DFT results

crystal & symmetry & system & experiment & method & remark & mean atomic volume [Å³/atom] \\
\hline
WVB$_{2}$ & Amm2 & - & - & r²SCAN & - & 9.7 \\
Al$_{2}$CrV$_{3}$C$_{2}$ & P3m1 & - & - & PET-OMat-S (machine-learned potential) & - & 11.8 \\
NiCoYAs$_{2}$ & P4/nmm & - & - & r²SCAN & - & 15.6 \\
CH$_{3}$SiNO & Pnma & at 4 GPa & - & rVV10 & - & 10.0 \\
Al$_{7}$P$_{2}$As$_{3}$Bi$_{2}$ & R3m & - & - & r²SCAN & - & 24.5 \\
SnCo$_{4}$Mn$_{3}$ & P4/mmm & - & - & PBEsol & - & 12.0 \\
MoNb$_{3}$Hf$_{2}$N$_{6}$ & Amm2 & -3% biaxial strain parallel to (001) & - & HSE06 & - & 10.3 \\
PbNi$_{2}$V & P2$_{1}$/m & - & - & PBEsol & - & 14.6 \\
ZnPd$_{2}$Ba & Pmmn & - & - & PBEsol & - & 22.6 \\
CeSF & P4/nmm & - & volume = 18.45 Å³/atom (diffraction) & CHGNet 0.3.0 (machine-learned potential) & - & 18.2 \\
GaPtMg & P$\bar{6}$m2 & - & - & PBEsol & - & 16.1 \\
SrZrFe4Ge4 & C2/m & - & - & MACE-MPA-0 (machine-learned potential) & doubtful: it relaxed to a cell whose proportions differ from the given one's by over 8% & 16.4 \\